At the DFT-PBEsol level, BaCrO4 (I41/a) (at 5 GPa) shows a mean electron mass of 3.35 m_e.
According to MACE-MPA-0 (machine-learned potential), strontium tin antimonide (Sr2SnSb2) (Cmc2_1, orthorhombic) has a volume of 35.2 Å³/atom.
According to AM05, Hg2GeSiP4 (I-4, tetragonal) (remark: doubtful: it includes the strain energy of another functional's geometry) has an energy of formation of -0.05 eV/atom.
At the DFT (r2SCAN) level, FeBaS2O8 (P-3m1, trigonal) (uniaxial strain ε = +1.5% along [0001]) shows a volume of 14.6 Å³/atom.
According to DFT (LDA), KRbBrI (P4/mmm, tetragonal) (biaxial ε∥ = -0.8%, (110) plane) has a volume of 38.7 Å³/atom.
According to SevenNet-l3i5 (machine-learned potential), Na3AsSe3 (R3c, rhombohedral) has a volume of 26.5 Å³/atom.
At the SevenNet-0 (machine-learned potential) level, MgPbAsO4F (C2/c, monoclinic) shows a shear modulus (Hill average) of 25.77 GPa, a Young's modulus (Hill average) of 69.61 GPa, a Poisson's ratio (Hill average) of 0.351, a longitudinal speed of sound in a polycrystal of 4.399 km/s, a transverse speed of sound in a polycrystal of 2.109 km/s and an elastic Debye temperature of 293.3 K.
According to MS-PBEl, Cs2H2Te (C2/c, monoclinic) ((010)-plane biaxial strain: +2%, cell clamped out of plane) has an energy relative to the unstrained cell of 1.630 meV/atom and a mean in-plane stress, positive in tension of 0.378 GPa.
According to PET-OMat-S (machine-learned potential), LaCu3P2 (P-3m1) (remark: without LO-TO splitting) has a top optical phonon of 277 cm-1.
According to hybrid DFT (HSE06), BaSb3 (P21/c) (at 6 GPa) has a computed band gap of 0.00 eV.
According to DFT (r2SCAN), AgBi intermetallic (P6_3/mmc, hexagonal) has a density of 10.26 g/cm³, a mean distance to the nearest neighbour of 2.910 Å, a lattice constant a of 4.580 Å, a lattice constant c of 5.644 Å and a mean distance from the Ag site to its 8 nearest neighbours of 2.953 Å.
According to PET-OMAD-S (machine-learned potential), scandium yttrium aluminum nitride (Sc3Y2Al2N7) (R3m, rhombohedral) has a bulk modulus of 195 GPa.
At the DFT (r2SCAN) level, Pt10CuNi (P2/m) shows a spin polarisation near the Fermi level of -4.91 %.
According to r²SCAN+D3(BJ), C10H16N2O2 (P-1, triclinic) (at 1 GPa) has a volume of 7.5 Å³/atom. Measurements on C10H16N2O2 (P-1) at ambient pressure find a volume of 8.25 Å³/atom (150 K, diffraction).
At the MACE-MPA-0 (machine-learned potential) level, Ba5Sb2OSe (P4/mmm) shows a shear modulus (Hill average) of 18.69 GPa, a Young's modulus (Hill average) of 47.00 GPa, an elastic constant C11 of 61.53 GPa, an elastic constant C12 of 16.82 GPa, an elastic constant C13 of 17.47 GPa and an elastic constant C33 of 63.92 GPa.
According to DFT (r2SCAN), LiY2RuO6 (C2/m) (at 10 GPa) has a net moment of 0.30 μB/atom.